DFT results

* LuWO$_{2}$ (Fm$\bar{3}$m): r²SCAN V/N 11.5 Å³ per atom
* Au$_{4}$InBi (F$\bar{4}$3m): r²SCAN modulus of rigidity 14 GPa, tensile modulus 39 GPa
* Dy$_{2}$Ga$_{7}$Ge$_{5}$ (P1): PBEsol (remark: 4f moments left out) total magnetic moment per atom 0.00 μB per atom
* BaAg$_{2}$SnS$_{4}$ (I222): HSE06 theoretical energy band gap 1.39 eV [experimental value: band gap 1.77 eV (powder, UV-Vis-NIR diffuse reflectance)]
* Cs2AgFeF6 (Fm-3m): HSE06 theoretical lowest direct bandgap 4.12 eV, theoretical density 5.05 g/cm³
* Rb3YCl6 (Fm-3m): HSE06 theoretical energy band gap 6.01 eV
* Ca2CoO4 (I4/mmm): r²SCAN theoretical density 4.29 g/cm³, decomposition energy ΔE$_{d}$ (compound minus competing phases) 32 meV atom⁻¹, atomisation energy per atom 5.23 eV atom⁻¹, DOS(E$_{F}$) 0.30 per eV per atom
* aluminum phosphate (I23): r²SCAN E$_{form}$ -2.84 eV atom⁻¹ [experimental value: AlPO4 (P3221): formation enthalpy -1734 kJ/mol (298.15 K, HF solution calorimetry of Juza et al.)]